First-principles data

When AgAlSe₂ in P4₂/m is calculated with DFT-HSE06, the calculated least direct gap is 3.74 eV and the calculated band gap with spin-orbit coupling is 3.26 eV. When AgAlSe2 (I-42d) is measured, the band gap is 2.7 eV (powder, diffuse reflectance) and the band gap is 2.55 eV.
We ran r2SCAN+rVV10 on Ba12Sb5P2 in C2/m and found that its electrons per atom (filled shells, P 3p) is 5.0 and its band centre from the Fermi level (filled shells, P 3p) is -2.17 eV.
We ran DFT-r2SCAN on Y₂Rh₅InAl₂ in P4/mbm and found that its states at the Fermi level is 0.42 per eV per atom.
When the 193Ir Mössbauer parameters of RhIr₃ in Cmmm is calculated with DFT-r2SCAN, the mean isomer shift against Ir metal is 0.23 mm/s.
When Hf₂Al in I4/mcm is calculated with DFT-r2SCAN, the field gradient Vzz (Hf) is 11.5 ×10²¹ V/m², the field gradient's asymmetry (Hf) is 0.74, the quadrupole coupling size (Hf) is 938 MHz, the highest NQR line (Hf) is 189 MHz, the field gradient Vzz (Al) is 1.40 ×10²¹ V/m² and the field gradient's asymmetry (Al) is 0.00.
We ran DFT-r2SCAN on SnGeO4 in Cmmm and found that its hole mass (along a) is 1.3 m_e, its hole mass (along b) is 1.4 m_e and its hole mass (along c) is 1.9 m_e.
When Fr₃MnBr₅ in I4/mcm is calculated with r2SCAN+U+rVV10, the site moments (Mn) is 4.40 μB.
We ran r2SCAN+rVV10 shifted to the HSE06 gap on Rb2SnI2Br4 in I4/m and found that its calculated onset above band gap is 0.43 eV, its onset of direct absorption at 10 per μm is 2.99 eV, its direct absorption at 589 nm is 0.075 per μm and its efficiency of an ideal solar cell 0.5 μm thick by direct absorption is 13.1 %.
We ran DFT-r2SCAN on Ni₆ZnAl₃ in P2₁/m and found that its mean Bader charge (Ni) is -0.98 e, its mean Bader charge (Zn) is 0.15 e and its mean Bader charge (Al) is 1.92 e.
We ran DFT-r2SCAN on Zr₃PtS in Cmcm and found that its volume is 19.8 Å³/atom.
When Pb₃Ga₂Cl₈ in C2/m is calculated with r2SCAN+rVV10, the electrons per atom (filled shells, Cl 3p) is 5.4 and the band centre from the valence band top (filled shells, Cl 3p) is -2.83 eV.
When Cu3Au2Zn2 in C2/m is calculated with DFT-r2SCAN, the elastic constant (C44) is 14.2 GPa, the elastic constant (C55) is 47.9 GPa, the elastic constant (C66) is 29.1 GPa, the elastic constant (C15) is -4.5 GPa, the elastic constant (C25) is 1.4 GPa and the elastic constant (C35) is 0.9 GPa.